1. Nb1 P2 Ta1 [Pc], biaxially strained by -2% in the (001) plane: DFT-PBEsol energy relative to the unstrained structure 16.37 meV atom⁻¹, mean in-plane normal stress in the tension-positive convention -8.690 GPa
2. Ge5 N8 Si1 [Pm], sheared by +1.2% between the [010] and [001] axes: DFT-PBE mean nearest-neighbour distance 1.819 Å, shortest Si–neighbor distance in the first coordination shell 1.748 Å, first-shell Si bond distance (max.) 1.795 Å
3. In1 N3 Sc2 [Immm], biaxially strained by -2.4% in the (001) plane: RPBE energy relative to the unstrained structure 17.76 meV atom⁻¹, mean in-plane normal stress in the tension-positive convention -9.835 GPa
4. Li2TaNbO6 [R3]: DFT-PBEsol average volume per atom 10.5 Å^3/atom
5. Na1 Nb1 S2 [P6₃/mmc], +3% biaxial strain in (101̄0), no Poisson relaxation: DFT-PBE (remark: without LO-TO splitting) highest Γ-point phonon frequency 385 cm⁻¹
6. In2AlGaO6 [Cm], -4.5% biaxial strain in the (100) plane: HSE06@PBE calculated band-gap energy 3.96 eV
7. C1 N2 Ta1 W2 [Amm2]: DFT (LDA) average DOS within approximately ±0.2 eV of the Fermi level 0.321 states/eV per atom
8. Au3 Co3 Sn2 [R3̄m]: DFT (LDA) average DOS within approximately ±0.2 eV of the Fermi level 1.072 states/eV per atom, DOS spin polarization near EF -57.73 %, max. atomic spin moment ms 1.588 μ_B
9. Ge3SiO8 [R-3], +1.6% uniaxial strain along [1-100]: rigid-ion Morse (force field) energy relative to the unstrained structure 1.870 meV atom⁻¹, uniaxial stress σ (positive in tension) 4.184 GPa
10. Cu2 Ni1 O3 [P4₂/mmc]: DFT-PBE cell length a 2.906 Å, unit-cell edge length c 15.46 Å, ρ_calc 5.946 g/cm^3, mean nearest-neighbour distance 1.929 Å, shortest Ni–neighbor distance in the first coordination shell 1.901 Å, first-shell Ni bond distance (max.) 1.901 Å
11. Al1 Ga1 P2 [P4̄m2], biaxially strained by +1% in the (001) plane: DFT-PBE energy relative to the unstrained structure 1.600 meV atom⁻¹, mean in-plane normal stress in the tension-positive convention 1.274 GPa
12. cubic CsCdCl₃ [Pm3̄m], +3% biaxial strain in (001), no Poisson relaxation: PW91 calculated band-gap energy 1.65 eV [measured: unstrained CsCdCl3 (P63/mmc): optical gap = 4.75 eV (optical absorption)]
13. Ge3 Nb3 Ti2 [P6₃/mcm]: PET-OMat-S (machine-learned potential) G_Hill 37.22 GPa, isotropic Young's modulus in the Voigt–Reuss–Hill (VRH) scheme 103.5 GPa, C11 236.9 GPa, C12 197.2 GPa, C13 59.15 GPa, C33 321.1 GPa
14. C1 Pb1 Sc3 [Pm3̄m], biaxially strained by +0.75% in the (001) plane: DFT-PBE average volume per atom 19.2 Å^3/atom
15. Al1 Nb1 O6 Pb2 [Pmm2]: DFT (LDA) (remark: doubtful: it includes the strain energy of another functional's geometry) enthalpy of formation -2.51 eV per atom
16. O1 Zn1 [P6₃/mmc]: PBE+D3(BJ) (remark: without LO-TO splitting) highest Γ-point phonon frequency 524 cm⁻¹ [measured: O1 Zn1 (P63mc): highest zone-centre phonon = 551.7 cm⁻¹ (single crystal, 10 K, inelastic neutron scattering)]